compound & space group & system & method & remark & result & experiment \\
\hline
LaAgF$_4$ & P4/mmm & (101) slab, film 6.6 angstroms in thickness & PBEsol & - & calculated direct band gap 2.805 eV & - \\
NaAgIn2Te4 & I-42m & (100) surface, 6.4 Å film & PBEsol & - & calculated direct band gap 0.444 eV & - \\
HfSSe & C2/m & sheet, 3 layers & HSE06+D3(BJ) & - & calculated direct band gap 1.505 eV; directionally averaged hole effective mass (harmonic mean) 0.210 m0 & - \\
Sr$_2$Ca$_2$Bi$_2$S & I4/mmm & (100) slab, film 12.9 angstroms in thickness & HSE06 & - & calculated direct band gap 0.274 eV & - \\
KLiO & Cmce & (001) surface, 6.4 Å film & GW (G0W0@PBE) & - & calculated direct band gap 3.924 eV & - \\
K2HgGeSe4 & I-42m & - & HISS & - & calculated direct band gap 2.923 eV & - \\
RbGaPH & P3m1 & (11$\bar{2}$0) slab, film 7.9 angstroms in thickness & MS1 & - & calculated direct band gap 2.003 eV & - \\
La2WN4 & Fddd & - & HSE06 & - & calculated direct band gap 2.579 eV & - \\
CeTi2O6 & P-31m & (11-20) surface, 7.6 Å film & HSE12 & - & calculated direct band gap 4.064 eV & bulk CeTi2O6 (C2/m): band gap = 2.7 eV \\
AgInHfS$_3$ & Cmcm & (010) slab, film 22.5 angstroms in thickness & rMS-RPBEl & - & calculated direct band gap 0.680 eV & - \\
KCuTe & - & (11-20) film, ~11 Å thick, indexed on the ordered crystal's axes, outermost K replaced by Cs & HISS & - & calculated direct band gap 2.608 eV & - \\
YbBr$_2$ & Pnnm & (010) slab, film 10.1 angstroms in thickness & HSE06 & 4f levels left out & calculated direct band gap 5.602 eV & - \\
ZnHfN2 & P3m1 & (11-20) surface, 9.7 Å film & PBEsol & - & calculated direct band gap 2.221 eV & - \\
Rb$_3$RhH$_6$ & Fm$\bar{3}$m & (110) slab, film 12.2 angstroms in thickness & HISS & - & calculated direct band gap 3.811 eV & - \\
MgCd$_2$ZnSe$_4$ & P3m1 & - & HSE06 & - & calculated direct band gap 1.923 eV & - \\
Sc$_2$S$_3$ & Fddd & (001) slab, film 10.9 angstroms in thickness & r2SCAN & - & calculated direct band gap 1.939 eV & Sc2S3 (Fddd): optical gap = 2.53 eV (at an unstated temperature, by diffuse reflectance, on a powder) \\
InAlS$_2$Se & Cmc2$_1$ & sheet, 2-layer & HSE12 & - & calculated direct band gap 3.268 eV & - \\
Mg$_2$V$_2$O$_7$ & C2/m & (110) slab, film 15.1 angstroms in thickness & PBEsol & - & calculated direct band gap 2.674 eV & - \\
Ba$_2$Cu$_2$O$_3$ & - & (100) film, around 13 Å in thickness, indices relative to the ordered structure's axes & SG4 & - & calculated direct band gap 1.873 eV & - \\
MgCd2Te3 & Cc & (010) surface, 6.9 Å film & PBEsol & - & calculated direct band gap 1.802 eV & - \\
SnGe3 & Pmm2 & (110) surface, 7.1 Å film, hydrogen-capped & HSE06 & - & calculated direct band gap 2.386 eV & - \\
CaHfO$_3$ & R$\bar{3}$ & (11$\bar{2}$0) slab, film 11.0 angstroms in thickness & HISS & - & calculated direct band gap 6.050 eV & - \\
MgCdSSe & P4/mmm & (110) surface, 16.3 Å film & r2SCAN & - & calculated direct band gap 1.207 eV & - \\
AgGa$_2$AsSe$_2$ & I$\bar{4}$m2 & (100) slab, film 8.0 angstroms in thickness & HSE06 & - & calculated direct band gap 0.410 eV & - \\
In$_2$Se & C2/m & (001) slab, film 12.2 angstroms in thickness & r2SCAN & - & calculated direct band gap 0.498 eV & - \\
FrNbF$_6$ & R$\bar{3}$ & - & r2SCAN & - & calculated direct band gap 6.164 eV & - \\
Rb2Se5 & C2/m & - & WC & - & calculated direct band gap 0.649 eV & - \\
BiSb$_3$Se$_4$Te$_2$ & Cm & sheet, 1 monolayer & HSE06@PBE & - & calculated direct band gap 1.486 eV & - \\
Cd2HgSe2Te & Imm2 & (100) surface, 11.0 Å film & r2SCAN & - & calculated direct band gap 1.085 eV & - \\
Cu$_2$CrS$_4$ & I$\bar{4}$2m & - & HSE12s & - & calculated direct band gap 1.429 eV; directionally averaged hole effective mass (harmonic mean) 0.676 m0 & - \\
ordered Mg$_{0.5}$Hg$_{0.5}$Te & Pmn2$_1$ & - & HSE06 & - & calculated direct band gap 1.317 eV & - \\
GaAlS3 & Pnma & (010) surface, 3.6 Å film & HSE06 & - & calculated direct band gap 3.807 eV & - \\